Cd2Hg2ZnSe5 (space group R3m) was studied in r2SCAN meta-GGA (remark: without LO-TO splitting), where its highest-frequency Γ mode without LO–TO splitting equals 219 1/cm.

Within HSE06 hybrid DFT, the Zr-Pd-Au compound Zr2PdAu3 (space group #99) (remark: without LO-TO splitting) is found to have a highest-frequency Γ mode without LO–TO splitting of 213 1/cm.

dolomite CaMgC2O6 (space group R-3) was studied in r2SCAN meta-GGA (remark: without LO-TO splitting), where its highest-frequency Γ mode without LO–TO splitting equals 1453 1/cm. In the lab, it shows a highest zone-centre phonon of 1441 cm⁻¹ (295 K, Raman).

Within DFT-LDA, the Re-Pt compound RePt3 (space group #139) (remark: without LO-TO splitting) is found to have a highest-frequency Γ mode without LO–TO splitting of 195 1/cm.

Within SevenNet-0+D3(BJ) (machine-learned potential), ZnTiF6 (zinc titanium fluoride) (space group #225) (remark: without LO-TO splitting) is found to have a highest-frequency Γ mode without LO–TO splitting of 639 1/cm.

LaBrI2 (space group #63) (under biaxial strain of +3% in the (010) plane, other dimensions fixed) was studied in HSE06+D3 (remark: without LO-TO splitting), where its highest-frequency Γ mode without LO–TO splitting equals 158 1/cm.

Within DFT (PBEsol), the La-Pt-Zn compound LaPtZn (space group #187) (remark: without LO-TO splitting) is found to have a highest-frequency Γ mode without LO–TO splitting of 201 1/cm.

Within DFT (PBEsol), ordered Sc0.75Ga0.25N (space group #47) (remark: without LO-TO splitting) is found to have a highest-frequency Γ mode without LO–TO splitting of 648 1/cm.

the Ti-Pd-Pt compound Ti6PdPt (space group #200) (+0.75% biaxial strain parallel to (110)) was studied in EAM (force field) (remark: without LO-TO splitting), where its highest-frequency Γ mode without LO–TO splitting equals 411 1/cm.

Within r2SCAN meta-GGA, Na2KPOS3 (space group #8) (+4.5% biaxial strain parallel to (001)) (remark: without LO-TO splitting) is found to have a highest-frequency Γ mode without LO–TO splitting of 1024 1/cm.

Within r²SCAN+D3(BJ), CuSiO3 (space group #51) (under uniaxial strain of -1.5% in the [010] direction) (remark: not the ground state; without LO-TO splitting) is found to have a highest-frequency Γ mode without LO–TO splitting of 1094 1/cm.

Within r²SCAN+D3(BJ), Be4SO3 (space group #38) (-1% biaxial strain parallel to (001)) (remark: without LO-TO splitting) is found to have a highest-frequency Γ mode without LO–TO splitting of 933 1/cm.

Within r2SCAN meta-GGA, SrS2 (space group I4/mcm) (remark: without LO-TO splitting) is found to have a highest-frequency Γ mode without LO–TO splitting of 485 1/cm. Experimentally, SrS2 (C2/c) has a highest zone-centre phonon of 474 cm⁻¹ (nanostructure, Raman).

Within DFT (PBEsol), the Hf-Rh-Au compound Hf2RhAu3 (space group #99) (under uniaxial strain of -0.5% in the [110] direction) (remark: without LO-TO splitting) is found to have a highest-frequency Γ mode without LO–TO splitting of 170 1/cm.

Within DFT (PBEsol), Rb2SeCl4IBr (space group #107) (-1.2% biaxial strain parallel to (110)) (remark: without LO-TO splitting) is found to have a highest-frequency Γ mode without LO–TO splitting of 267 1/cm.

Within PET-OMat-S (machine-learned potential), CeNiO3 (cerium nickel oxide) (space group #167) (remark: not the ground state; without LO-TO splitting) is found to have a highest-frequency Γ mode without LO–TO splitting of 558 1/cm.